First-principles data

N1 Nb1 (I4$_1$md) by PET-OMAD-S (machine-learned potential) → lowest optical phonon at the zone centre (negative if imaginary) 187.3 cm⁻¹
Ag1 Br6 Na2 Sb1 (Fm$\bar{3}$m) by SevenNet-l3i5 (machine-learned potential) → lowest optical phonon at the zone centre (negative if imaginary) -81.53 cm⁻¹
Mo3 Nb2 V3 (Pmm2) by PET-OMat-S (machine-learned potential) → lowest optical phonon at the zone centre (negative if imaginary) 90.76 cm⁻¹
P2 Pt1 (P$\bar{3}$m1) by PBE+D3(BJ) → lowest optical phonon at the zone centre (negative if imaginary) 192.2 cm⁻¹
ordered Ga$_{0.5}$Al$_{0.5}$N (P3m1), +2.25% (0001) biaxial strain by DFT (PBE) → lowest optical phonon at the zone centre (negative if imaginary) 186.6 cm⁻¹, mean electronic relative permittivity 5.290, long-wavelength refractive index (mean over directions) 2.300, birefringence (extraordinary less ordinary index) 0.013; vs experimental value: Ga0.5Al0.5N (alloy, P63mc): electronic permittivity 4.4 (film, in the basal plane, infrared ellipsometry)
Nb1 Ru2 Ti1 (Fm$\bar{3}$m), at 10 GPa by r2SCAN meta-GGA → lowest optical phonon at the zone centre (negative if imaginary) 198.8 cm⁻¹
SrZrN2 (R-3m), -2.4% biaxial strain in the (0001) plane by DFT-LDA → lowest optical phonon at the zone centre (negative if imaginary) 127.9 cm⁻¹
Ge1 O8 Si1 Sn2 (I$\bar{4}$) by rigid-ion Morse (force field) → lowest optical phonon at the zone centre (negative if imaginary) 44.89 cm⁻¹